At the DFT-r2SCAN level, K₅Na₃Mo₄O₁₆ (space group P1, no. 1) shows a mean atomic volume of 16 Å³ per atom.
According to DFT-r2SCAN, a random substitutional alloy of Mg₀.₇₅Cu₀.₂₅O (space group Fm-3m, no. 225) has a mean atomic volume of 9 Å³ per atom.
According to r2SCAN+rVV10, a random substitutional alloy of Pt₀.₈₅₇Nb₀.₁₄₃Se₂ (space group P-3m1, no. 164) has a mean atomic volume of 22 Å³ per atom.
At the r2SCAN+rVV10 level, a random substitutional alloy of Ge₀.₆₂₅Sn₀.₃₇₅Se (space group Pnma, no. 62) shows a mean atomic volume of 25 Å³ per atom.
At the DFT-r2SCAN level, BaY₂O₄ (space group Pnma, no. 62) shows a mean atomic volume of 16 Å³ per atom.
At the DFT-r2SCAN level, TaNb₂C₃ (space group C2/m, no. 12) shows a mean atomic volume of 11 Å³ per atom.
According to DFT-r2SCAN, BaSiN₂ (space group Cmce, no. 64) has a mean atomic volume of 15 Å³ per atom. In the lab, BaSiN2 (Cmce) shows a volume of 15.09 Å³/atom (150 K, diffraction).
According to DFT-r2SCAN, a random substitutional alloy of CaSn₀.₃₇₅Zr₀.₆₂₅O₃ (space group Pnma, no. 62) has a mean atomic volume of 13 Å³ per atom.
At the r2SCAN+U level, a random substitutional alloy of Ta₂V₀.₉₁₇Mg₀.₀₈₃O₆ (space group P4₂/mnm, no. 136) shows a mean atomic volume of 12 Å³ per atom.
At the r2SCAN+rVV10 level, Tl₃TeCl₇ (space group Cm, no. 8) shows a mean atomic volume of 32 Å³ per atom.
At the r2SCAN+rVV10 level, a random substitutional alloy of MoSe₀.₇₃₃Te₁.₂₆₇ (space group P6₃/mmc, no. 194) shows a mean atomic volume of 24 Å³ per atom.
According to DFT-r2SCAN, Sc₇Si₂Te₂ (space group Imm2, no. 44) has a mean atomic volume of 22 Å³ per atom.
At the DFT-r2SCAN level, SrSnS₃ (space group Pnma, no. 62) shows a mean atomic volume of 23 Å³ per atom.
At the DFT-r2SCAN level, a random alloy of Ga0.5Al1.5O3 (space group R-3c) shows a mean atomic volume of 9 Å³ per atom.
According to DFT-r2SCAN, Ba₄Zr₃TiO₁₂ (space group P4/mmm, no. 123) has a mean atomic volume of 14 Å³ per atom.
According to r2SCAN+rVV10, SbOF₃ (space group P2₁/c, no. 14) has a mean atomic volume of 13 Å³ per atom.
At the r2SCAN+U level, a random substitutional alloy of LaTi₀.₇₅Pd₀.₂₅O₃ (space group Pnma, no. 62) (remark: The cell didn't keep the structure that is given, since its atoms moved up to 1.2 Å from their sites, so its values are those of a distorted form) shows a mean atomic volume of 13 Å³ per atom.
According to r2SCAN+rVV10, KTaOBr₄ (space group C2, no. 5) has a mean atomic volume of 27 Å³ per atom.
At the r2SCAN+rVV10 level, a random substitutional alloy of As₁.₈Sb₀.₂Te₃ (space group R-3m, no. 166) shows a mean atomic volume of 29 Å³ per atom.
At the DFT-r2SCAN level, a random substitutional alloy of Sc₂.₅Zr₂.₅Sn₃ (space group P6₃/mcm, no. 193) shows a mean atomic volume of 23 Å³ per atom.
According to DFT-r2SCAN, fresnoite-type Sr₂TiSi₂O₈ has a mean atomic volume of 14 Å³ per atom. In the lab, it shows a volume of 13.38 Å³/atom (293 K, diffraction).
At the r2SCAN+rVV10 level, In₂TeSe (space group P-6m2, no. 187) shows a mean atomic volume of 32 Å³ per atom.
According to r2SCAN+U, a random substitutional alloy of Ni₁.₅Zn₁.₅V₂O₈ (space group Cmce, no. 64) has a mean atomic volume of 11 Å³ per atom.
At the r2SCAN+rVV10 level, Y3RuI3 (space group P21/m) shows a mean atomic volume of 32 Å³ per atom.
According to r2SCAN+rVV10, PtTeBr₂ (space group P-1, no. 2) has a mean atomic volume of 27 Å³ per atom.
According to r2SCAN+U, a random substitutional alloy of Sr₂V₀.₃₇₅Sn₀.₆₂₅O₄ (space group I4/mmm, no. 139) has a mean atomic volume of 14 Å³ per atom.
At the DFT-r2SCAN level, NpMn₂Si₂ (space group I4/mmm, no. 139) shows a mean atomic volume of 17 Å³ per atom.
According to DFT-r2SCAN, a random substitutional alloy of BaNb₀.₂₅Sn₀.₇₅O₃ (space group Pm-3m, no. 221) has a mean atomic volume of 14 Å³ per atom.
At the DFT-r2SCAN level, M'-YTaO4 (space group P2/c) shows a mean atomic volume of 12 Å³ per atom. Measurements on YTaO4 (P2/c) find a volume of 12.22 Å³/atom (diffraction).
At the r2SCAN+U level, a random alloy of Ni0.375Mg0.625TiO3 (space group R-3) shows a mean atomic volume of 10 Å³ per atom.
At the r2SCAN+rVV10 level, InSnBr₄Cl (space group C2/m, no. 12) shows a mean atomic volume of 38 Å³ per atom.
At the DFT-r2SCAN level, a random substitutional alloy of NbVCAs (space group P6₃/mmc, no. 194) shows a mean atomic volume of 13 Å³ per atom.